DFT results

crystal & symmetry & system & theory & result & expt. \\
\hline
trigonal Sn2BO3Br & No. 150 & gap: G0W0 & the Bethe-Salpeter equation (on r2SCAN's bands) & Bethe-Salpeter binding energy Eb of the first singlet exciton 0.371 eV; energy of the first bright exciton relative to the lowest singlet exciton 0.000 meV; total oscillator strength density of the lowest-lying bright exciton 3.18 per nm³; oscillator strength f of the lowest-energy bright exciton, maximized over light polarization 4.8 per nm³; exciton singlet–triplet splitting 299.6 meV & - \\
tetragonal BeSi2P2 & No. 141 & - & r2SCAN & formation energy from the elements -0.31 eV per atom & - \\
ThCl4 & I41/amd & - & r2SCAN+rVV10 & volume 27.0 Å³ per atom & volume 26.88 Å³/atom (diffraction) \\
tetragonal ZnHgBa2N2 & No. 139 & - & r2SCAN & density 7.62 g/cm³; energy above the convex hull of competing phases 541 meV per atom; cohesive energy 2.64 eV per atom & - \\
SbAsP & P-3m1 & - & r2SCAN & volume 26.2 Å³ per atom & - \\
hexagonal Nb3Ta3Te8 & No. 174 & - & r2SCAN+rVV10 & volume 25.8 Å³ per atom & - \\
tetragonal GaZnZr & No. 129 & - & r2SCAN & magnetic moment per atom 0.00 μB per atom & - \\
orthorhombic Sn2HgSrO6 & No. 26 & - & r2SCAN & magnetic moment per atom 0.00 μB per atom & - \\
tetragonal NbSrN2 & No. 129 & - & r2SCAN & formation energy from the elements -1.15 eV per atom & - \\
trigonal Al5Lu3C6 & No. 157 & - & HSE06 & theoretical minimum direct band gap 1.98 eV & - \\
SrSbSe2F & P21/c & - & r2SCAN+rVV10 with independent particles and HSE06's gap, at long wavelengths & long-wavelength birefringence in the independent-particle approximation 0.700; index of refraction n(λ → ∞) at the independent-particle level 2.99 & - \\
Ca3MgPd & Pm-3m & - & r2SCAN, for the best-conducting or the mean polarisation & lowest plasmon energy for the most conductive or the average polarisation 5.98 eV & - \\